DFT results

Crystal; Space group; Case; Method; Volume [Å³ per atom]; experiment
GaAlN2; Pmc21; -3% uniaxial strain along [010]; DFT (r2SCAN); 10.7; -
orthorhombic Ba2 Ge1 O5 Zn1; Pmm2, #25; -; DFT (r2SCAN); 15.6; -
β-Si3N4; -; at 16 GPa; DFT (PBE); 10.1; Si3N4 (P63/m) at ambient pressure: volume 10.39 Å³/atom (200 K, diffraction)
cubic Br1 F6 K2 Te1; Fm-3m, #225; -; DFT (PBEsol); 23.5; -
monoclinic Ge1 N4 Si2; Pm, #6; at 10 GPa; GFN1-xTB (tight binding); 11.1; -
tetragonal Hf2 K1 La1 O6; I-42m, #121; -; DFT (PBEsol); 13.5; -
trigonal Ga1 In1 P2; P3m1, #156; +2% axial strain in the [11-20] direction; PET-OMat-S (machine-learned potential); 23.9; -
ThCr2Si2-type BaNi2As2; -; -; DFT (PBEsol); 19.2; -
orthorhombic Ag2 Al1 In1 Se4; Fmm2, #42; -; DFT (PBEsol); 25.6; -
Ni3TeO6; R3; +1% biaxial strain in the (0001) plane; DFT (PBEsol); 10.3; unstrained Ni3TeO6 (R3): volume 10.34 Å³/atom (diffraction)
YInGa2O6; R3; -; MACE-MPA-0 (machine-learned potential); 11.7; -
monoclinic Br7 I1 Mg4; Cm, #8; -; PET-OMAD-S (machine-learned potential); 26.7; -
trigonal Br4 In1 Na1; P3m1, #156; -; PBE+D3(BJ); 27.6; Br4 In1 Na1 (P212121): volume 32.80 Å³/atom (diffraction)
tetragonal Pb1 Pt2 S2 Te1; P-4m2, #115; biaxially strained by +0.8% in the (100) plane; DFT (PBE); 25.4; -
CsAgF3 perovskite; I4/mcm, #140; +1.5% axial strain in the [110] direction; PET-MAD-S 1.6 (machine-learned potential); 17.5; unstrained CsAgF3 (I4/mcm): volume 17.94 Å³/atom (diffraction)
orthorhombic Al9 Ni3 Sr2; Cmcm, #63; -; DFT (PBE); 17.0; -